Computed values

formula, symmetry, case, functional, remark, result, experimental value
tetragonal ordered In0.8Al0.2P0.2Sb0.8, "I-4m2, #119", -, HSE06, doubtful: it includes the strain energy of another functional's geometry, E_form -0.23 eV atom⁻¹, -
rhombohedral CaPd2Sn, "R-3m, #166", -, r2SCAN, -, unit-cell parameter a 4.598 Å; unit-cell parameter c 13.99 Å; mass density 7.227 g/cm3; mean nearest-neighbour (NN) spacing 2.755 Å; minimum first-shell distance around Sn 2.712 Å; longest Sn–X distance (X = first-shell neighbor) 2.712 Å, -
monoclinic CsInSe, "C2/m, #12", -, PET-OMat-S (machine-learned potential), doubtful: it relaxed to a cell whose proportions differ from the given one's by over 8%, atomic volume 43.1 A^3/atom, -
rhombohedral NaScAg2Cl6, "R3, #146", -, PBEsol, -, theoretical bandgap 2.51 eV, -
rhombohedral SrAg2Ga, "R-3m, #166", +0.8% strain applied along the [1-100] axis, r²SCAN+D3(BJ)-ATM, -, "average DOS within approximately ±0.2 eV of the Fermi level 0.468 states/eV per atom; average band velocity magnitude at EF 7.036 10⁵ m/s; strain energy per atom 0.330 meV/atom; uniaxial stress (+ tensile, − compressive) 0.622 GPa", -
tetragonal BeCd2S2Se, "I-4m2, #119", -, PBE0, -, theoretical bandgap 2.97 eV, -
tetragonal Be2AuGaSe4, "I-42m, #121", -, PBEsol, -, atomic volume 20.2 A^3/atom, -
trigonal HfZr2C3, "P3m1, #156", "(0001) biaxial strain, ε = +1.6%", AM05, -, theoretical bandgap 0.37 eV, -
tetragonal PtCuGa2, "I-4m2, #119", -, LDA, -, average DOS within approximately ±0.2 eV of the Fermi level 0.233 states/eV per atom; average band velocity magnitude at EF 8.022 10⁵ m/s, -
rhombohedral Sr2AuO2Cl, "R-3m, #166", -, r²SCAN50, -, theoretical minimum direct band gap 6.831 eV, -
monoclinic MgCdHgS3, "Cm, #8", -, PBEsol, -, atomic volume 24.2 A^3/atom, -
rhombohedral Mg2LaTaO6, "R-3, #148", -, SevenNet-0 (machine-learned potential), -, E_form -2.94 eV atom⁻¹, -
orthorhombic ordered Si0.5Ge0.125Sn0.375, "Cmm2, #35", "(001) biaxial strain, ε = +3%", PBEsol, without LO-TO splitting, highest-frequency Γ mode without LO–TO splitting 392 cm-1, -
SrY2O4, Fd-3m, -, HSE06, -, theoretical bandgap 5.28 eV, SrY2O4 (Pnma): band gap 6.1 eV (vacuum-ultraviolet reflectance)
orthorhombic Si3C, "Imm2, #44", "(001) biaxial strain, ε = -4.5%", PBEsol, without LO-TO splitting, highest-frequency Γ mode without LO–TO splitting 745 cm-1, -
Pb4Se2STe, Cm, -1% uniaxial strain along [001], r²SCAN+SOC, doubtful: the gap is so narrow that the bands may be crossed or inverted, theoretical bandgap 0.13 eV, -
tetragonal Ca4In, "I4/m, #87", -, r2SCAN, -, softest optical mode frequency at q = 0 (negative if unstable) 89.20 cm-1, -
tetragonal CsCd4P3, "P4/mmm, #123", -, PET-OMat-S (machine-learned potential), -, E_form -0.20 eV atom⁻¹, -
orthorhombic GaS, "Pnnm, #58", -, PBEsol, -, static dielectric constant κ 11.3, GaS (P63/mmc): static permittivity 8.63 (average over crystal directions)
Ti2NiPdGa2, P-6m2, at 12 GPa, HSE06, -, theoretical bandgap 0.00 eV, -
trigonal ordered ZrS0.25Se1.75, "P3m1, #156", -, optB86b-vdW, doubtful: it includes the strain energy of another functional's geometry, E_form -1.41 eV atom⁻¹, -
BaCaZn2Ag2, P-3m1, -, PET-OMAD-S (machine-learned potential), -, single-crystal elastic constant C44 13.61 GPa; Poisson's ratio (Voigt–Reuss–Hill average) 0.345; aggregate compressional wave velocity VP 3.165 km s⁻¹; polycrystalline transverse sound velocity 1.541 km s⁻¹; ΘD (elastic) 177.6 K, -
trigonal ordered Hg0.25Zn0.75Se0.5Te0.5, "P3m1, #156", -, PBEsol, -, softest optical mode frequency at q = 0 (negative if unstable) 21.02 cm-1, -
tetragonal ordered Cs0.5Rb0.5MgP, "P4mm, #99", -, vdW-DF3-opt1, -, softest optical mode frequency at q = 0 (negative if unstable) 68.32 cm-1, -
Al4PAs3, R3m, -, PBEsol, -, B0 76 GPa, -
monoclinic VNO, "P21/c, #14", keeping the NbNO lattice, r2SCAN, doubtful: two programs disagree under PBEsol, mean nearest-neighbour (NN) spacing 1.701 Å, -
tetragonal FeCu3, "P4/mmm, #123", -, TM, -, atomic volume 11.5 A^3/atom, -
V2S3Te, P3m1, on the lattice of Ge2S3Te, HSE12s, -, magnetic moment 0.43 μ_B/atom, -
trigonal MgCdSnS3, "P3m1, #156", -, PBEsol, without LO-TO splitting, highest-frequency Γ mode without LO–TO splitting 289 cm-1, -
Ta2GaC, R3m, -, LAK, -, average DOS within approximately ±0.2 eV of the Fermi level 0.312 states/eV per atom; average band velocity magnitude at EF 6.008 10⁵ m/s, -
monoclinic Y2ScPt6Pd3, "C2/m, #12", "(010) biaxial strain, ε = +0.75%", SOGGA11, -, average DOS within approximately ±0.4 eV of the Fermi level 0.703 states/eV per atom; strain energy per atom 1.474 meV/atom; average in-plane stress (tensile positive) 2.086 GPa, -
orthorhombic Ti4ZnPt, "Cmmm, #65", -, HSE06, -, theoretical bandgap 0.00 eV, -